First-principles data

At the TPSS level, γ-titanium aluminide in P4/mmm (under uniaxial strain of -0.5% in the [001] direction) shows a near-Fermi-level density of states (DOS, window half-width ≈ 0.2 eV) of 0.885 states/eV per atom and a ⟨vF⟩ of 3.738 10⁵ m/s.
According to GGA-PBEsol, SrLaPd2As2 in Imm2 has a V/N of 22.2 Å3/atom.
At the GGA-PBEsol level, Sc4STe5 in C2/m shows a V/N of 26.3 Å3/atom.
At the r2SCAN+D3(BJ) level, C12H6Se6 in C2/c (at 4 gigapascals) (remark: doubtful: two programs disagree under rVV10) shows a unit-cell edge length b of 9.388 Å, a cell parameter along the c axis of 5.776 Å and a volume change of -18.07 %. In experiments on C12H6Se6 (C2/c), a = 24.64, b = 11.077, c = 5.64 Å (single crystal, 295.02 K, single-crystal X-ray diffraction, on the paper's own axes).
At the HSE level, La2CoO4 in Cmce (spins alternating (001) planes) shows a magnetization M of 0.00 μB per atom.
According to AM05, Li2O in Pnma (+1.5% biaxial strain in the (100) plane) has a CBM effective mass of 0.75 m_0.
According to GGA-PBEsol, Al1 Lu2 Nb1 O7 in Cm (remark: doubtful) has a hole eff. mass (directional harmonic avg.) of 3.138 m_0.
At the SevenNet-l3i5 (machine-learned potential) level, As1 Lu1 O1 V1 in Pmma shows a V/N of 17.7 Å3/atom.
According to HSE, Au2 Mn1 Sn1 in Fm-3m (remark: doubtful: it includes the strain energy of another functional's geometry) has an E_form of -0.19 eV atom⁻¹.
According to HSE03, cobalt disilicide (CoSi2) in C2/m has a near-Fermi-level density of states (DOS, window half-width ≈ 0.2 eV) of 0.303 states/eV per atom.
According to HSE, antiperovskite Ca3SnO in Pm-3m has an a of 4.832 Å, a density of 3.752 g/cm3, a ⟨dNN⟩ of 2.616 Å, a minimum distance from Sn to its nearest neighbors of 3.417 Å and a longest Sn bond length in the first coordination shell of 3.417 Å. As measured, Ca3SnO (Pm-3m) has a = 4.827 Å (single crystal, 295 K, single-crystal X-ray diffraction).
At the LDA+SOC level, Sb4 Te3 in R-3m (-4.5% [11-20] uniaxial strain, lateral dimensions fixed) shows a ΔE vs. the undeformed cell of 17.38 meV per atom and a uniaxial tensile stress (negative in compression) of -4.206 GPa.
According to GW (G0W0 from HSE06), As2 Ba3 Bi1 Na3 in P-62m (at 1.5 gigapascals) has a calculated bandgap of 1.72 eV.
At the mTASK level, ordered Mg0.25Cd0.5Zn0.25Te in P3m1 shows a hole eff. mass (directional harmonic avg.) of 0.376 m_0.
According to PET-OMat-S (machine-learned potential), Au1 Cu3 In1 Ni1 in P-6m2 has an E_form of 0.03 eV atom⁻¹.
According to PBEsol+SOC, Co5Al in P-62m has a magnetization M of 1.10 μB per atom.
According to HSE, Bi3 Fe1 La2 Rh4 in P-4m2 (remark: not the ground state) has a V/N of 22.0 Å3/atom.
At the GGA-PBEsol level, Li7Mg5Ni4Ag2 in Cm (+1% biaxial strain in the (001) plane) shows a near-Fermi-level density of states (DOS, window half-width ≈ 0.4 eV) of 0.419 states/eV per atom, a ΔE vs. the undeformed cell of 1.000 meV per atom and a ⟨σ∥⟩ (tension positive) of 1.065 GPa.
According to r²SCAN, Al2 Rh2 Sn1 in P-3m1 has a near-Fermi-level density of states (DOS, window half-width ≈ 0.2 eV) of 0.407 states/eV per atom, a Voigt–Reuss–Hill shear modulus of 66.89 GPa, an isotropic Young's modulus in the Voigt–Reuss–Hill (VRH) scheme of 175.8 GPa, an elastic constant C11 of 257.2 GPa, an elastic constant C12 of 107.3 GPa and an elastic constant C13 of 109.1 GPa.
According to HSE, As2 Bi1 Sb3 Y6 in C2/m (remark: doubtful: it includes the strain energy of another functional's geometry) has an E_form of -1.47 eV atom⁻¹.
At the GGA-PBEsol level, P2 S6 Sb1 Tl1 in P21 shows a V/N of 23.5 Å3/atom.
According to MS0, TaWCo9Cu in R3m has a magnetization M of 0.82 μB per atom.
According to SevenNet-0 (machine-learned potential), Al1 B2 Lu1 O6 in R-3 has an elastic constant C44 of 71.34 GPa, a polycrystalline Poisson's ratio ν (Hill average) of 0.280, a longitudinal wave speed cL in a polycrystal of 7.105 km s⁻¹, a polycrystalline transverse sound velocity of 3.925 km s⁻¹ and a Debye temperature ΘD from the average sound velocity of 612.3 K.
According to GGA-PBEsol, Ca2Ni3As in R-3m has an E_form of -0.40 eV atom⁻¹.
According to GGA-PBEsol, Al1 N1 V2 in P63/mmc (using the Ti2AlN cell parameters) has a near-Fermi-level density of states (DOS, window half-width ≈ 0.2 eV) of 0.817 states/eV per atom.
At the TASK level, tetragonal perovskite strontium zirconate (at 12 gigapascals) shows a calculated minimum direct energy gap of 5.096 eV.
At the r²SCAN level, Ba6 S1 Se4 in C2/m shows an E_form of -2.14 eV atom⁻¹.
At the HSE06+D3 level, CO2-III in Cmce (-2.4% uniaxial strain along [100]) shows a calculated minimum direct energy gap of 8.807 eV and a hole eff. mass (directional harmonic avg.) of 2.906 m_0.
At the HSE level, As1 Bi1 La2 in P4/mmm (at 2 gigapascals) shows a calculated bandgap of 0.00 eV.
At the SevenNet-l3i5 (machine-learned potential) level, Bi1 F1 Pb1 Se2 in P4/nmm (remark: without LO-TO splitting) shows a maximum zone-center phonon frequency (no LO-TO splitting) of 264 cm-1.
At the GGA-PBEsol level, Au2CuIn in Fm-3m shows an E_form of -0.09 eV atom⁻¹.
According to r²SCAN, Ag1 Al1 Cu1 Ni1 in Pmmm has a near-Fermi-level density of states (DOS, window half-width ≈ 0.2 eV) of 0.405 states/eV per atom and a ⟨vF⟩ of 6.329 10⁵ m/s.